W2MoReS8 in Pmm2 (+1.5% biaxial strain in the (010) plane, other dimensions held) was studied in PBE+D3(BJ), where its density of states within about 0.4 eV of the Fermi level equals 0.240 states/eV per atom. Within SevenNet-0 (machine-learned potential), Mg₂AgSn₂ in I4₁/amd, tetragonal (remark: doubtful: it relaxed to a cell whose proportions differ from the given one's by over 8%) is found to have a bulk modulus of 43 GPa. LaSc₄InN₆ in C2/m, monoclinic was studied in GGA-PBEsol, where its density equals 5.667 g/cm³, its mean distance to the nearest neighbour equals 2.197 Å, its lattice constant a equals 5.636 Å, its lattice constant b equals 10.10 Å, its lattice constant c equals 5.620 Å and its β of the conventional cell equals 108.6 °. A-type La₂O₃ (-1.5% biaxial strain in the (11-20) plane) was studied in GGA-PBE (remark: doubtful), where its mean electron mass equals 1.42 electron masses. NbGa₂ in P6/mmm, hexagonal was studied in optB86b-vdW, where its lowest optical phonon at the zone centre (negative if imaginary) equals 76.67 cm⁻¹. Within GGA-PBEsol, a 2D sheet of In₂GaSb₃S₉ is found to have a calculated smallest direct gap of 1.231 eV. A 2D sheet of GeSb₂SeTe₃ (+1.5% biaxial strain in its plane) was studied in HSE06@PBE (remark: doubtful), where its ionization potential equals 5.23 eV. In experiments on VN (Fm-3m), the C11 is 533 GPa (film, line-focus acoustic microscopy) and the C12 is 135 GPa (film, line-focus acoustic microscopy). In experiments on unstrained VN (Fm-3m), the shear modulus is 159 GPa (isotropic average). In experiments on unstrained VN (cubic, Fm-3m), the Young's modulus is 380 GPa (298 K). Within GGA-PBE, cubic VN (on the lattice of VC) is found to have a density of states within about 0.2 eV of the Fermi level of 0.900 states/eV per atom, a mean Fermi velocity of 4.143 10⁵ m/s, a shear modulus (Hill average) of 147.6 GPa, a Young's modulus (Hill average) of 377.2 GPa, an elastic constant C11 of 542.7 GPa and an elastic constant C12 of 152.9 GPa. Within GFN1-xTB (tight binding), ordered Sn₀.₂Si₀.₈C in I-4m2, tetragonal (+3% biaxial strain in the (100) plane) is found to have a volume of 12.2 Å³ per atom. Cs2Ni3TiF12 in R-3m was studied in PBE+U, where its lattice constant a equals 7.374 Å and its lattice constant c equals 18.63 Å. V3Al in Pm-3n was studied in GGA-PBEsol (remark: without LO-TO splitting), where its top optical phonon equals 363 cm⁻¹. Within GGA-PBE, Zn2SSe in R3m is found to have a static permittivity of 10.2. Within PET-OMAD-S (machine-learned potential), RuSi in F-43m is found to have a volume of 18.1 Å³ per atom. Within DFT-LDA, Cd₃GaC in Pm-3m, cubic is found to have an energy of formation of 0.80 eV per atom. Within PBE+D3(BJ), TiZrSe2Te2 in Pm is found to have a mean distance from the Zr site to its 6 nearest neighbours of 2.766 Å. VNbCN in R3m, rhombohedral (-1.6% biaxial strain in the (0001) plane) was studied in PBE+D2, where its density of states within about 0.2 eV of the Fermi level equals 0.423 states/eV per atom and its mean Fermi velocity equals 4.684 10⁵ m/s.